DFT results

According to GGA-PBEsol, InN3ScY (Imm2) (under biaxial strain of -0.5% in the (001) plane) has a calculated Eg^dir of 1.407 eV. At the LDA level, ordered Sc2Hf0.5Zr0.5In (I4/mmm) shows a ΔHf of -0.29 eV atom⁻¹. At the HSE level, ordered Mg0.5Zn0.5SnAs2 (I-4) shows a calculated bandgap of 0.94 eV. According to SevenNet-l3i5 (machine-learned potential), AsAuPb (P3m1) (same cell size and shape as AuSbAs) (remark: without LO-TO splitting) has a highest-frequency Γ mode without LO–TO splitting of 138 1/cm. According to PET-OMAD-S (machine-learned potential), ordered In0.8Al0.2P0.8Sb0.2 (Imm2) has a ΔHf of -0.21 eV atom⁻¹. According to r²SCAN, BaSrZnAl (R3m) has a ΔHf of -0.21 eV atom⁻¹. According to GGA-PBEsol, Mn4PtTa (F-43m) has a bulk modulus K of 291 GPa. At the PET-OMAD-S (machine-learned potential) level, BeSe4TeZn4 (Cm) shows a bulk modulus K of 61 GPa. According to LDA, BGaTi (P-6m2) (under biaxial strain of +0.5% in the (0001) plane) (remark: without LO-TO splitting) has a highest-frequency Γ mode without LO–TO splitting of 638 1/cm. At the r²SCAN level, ordered Mg0.5Zn0.5O (R3m) (P = 2.5 GPa) shows a lattice thermal conductivity at 300 K, averaged over x, y and z of 45.40 W/(m·K), a lattice contribution to the thermal conductivity normal to the c axis at 300 K of 50.75 W/(m·K), a lattice thermal conductivity κL along c at 300 K of 34.70 W/(m·K) and an average lattice thermal conductivity of the isotopically pure crystal at 300 K of 49.88 W/(m·K). According to MACE-MPA-0 (machine-learned potential), NbSnZr (I4/mmm) (under biaxial strain of +2% in the (110) plane) has a volume of 22.1 Å3/atom. At the r²SCAN level, CsLuTe2 (R-3m) (remark: without LO-TO splitting) shows a highest-frequency Γ mode without LO–TO splitting of 142 1/cm. At the HSE06+D3(BJ) level, AgBrCl (P21/m) shows a ΔHf of -0.34 eV atom⁻¹. At the r²SCAN level, I5In2K3 (C2/m) shows a maximum zone-centre vibrational frequency of the computational cell of 117.8 1/cm. At the HISS level, Mg4CdZnS6 (P2/m) shows a calculated Eg^dir of 3.319 eV. At the GGA-PBEsol level, Al6Ba2CuZn (R-3m) shows a volume of 22.6 Å3/atom. According to GGA-PBEsol, BaLaTi2O5 (P4/mmm) has a calculated bandgap of 0.00 eV. According to GGA-PBEsol, ordered Sn0.2Ge0.1Si0.7 (R3m) has a Voigt–Reuss–Hill shear modulus of 44.52 GPa, a modulus of elasticity (Hill average) of 111.3 GPa, an elastic stiffness c11 of 134.7 GPa, an elastic stiffness c12 of 47.60 GPa, an elastic stiffness c13 of 36.44 GPa and an elastic stiffness c33 of 158.4 GPa. According to M05-2X, ordered CuInS1.5Te0.5 (C2) has a calculated Eg^dir of 3.576 eV. At the HSE level, In2Rh2Sn (P-3m1) (under biaxial strain of +1.5% in the (0001) plane) shows a near-Fermi-level density of states (DOS, window half-width ≈ 0.2 eV) of 0.354 states/eV per atom, an energy relative to the unstrained structure of 6.692 meV per atom and an average in-plane stress (tensile positive) of 3.620 GPa. According to RPA@r2SCAN, K2Tl2Se3S (Fmm2) has a ΔHf of -0.78 eV atom⁻¹. According to DD-r2SCANH, BiCuO8W2 (P1) (ε_biax = +1% in the (001) plane, all other strains zero) has a calculated bandgap of 2.56 eV. When unstrained BiCuO8W2 (P1) is measured, the band gap is 1.97 eV (powder, band-edge photoluminescence). According to WC, CoMg (Pm-3m) has a near-Fermi-level density of states (DOS, window half-width ≈ 0.2 eV) of 1.669 states/eV per atom, a mean Fermi velocity ⟨vF⟩ of 2.291 10⁵ m/s, a spin polarization P close to the Fermi level of -82.95 % and a maximum atom-resolved spin moment of 0.765 μ_B. At the LDA level, Cu3VS4 (P-43m) shows a volume of 16.8 Å3/atom. Experiment gives it a volume of 19.59 Å³/atom (diffraction).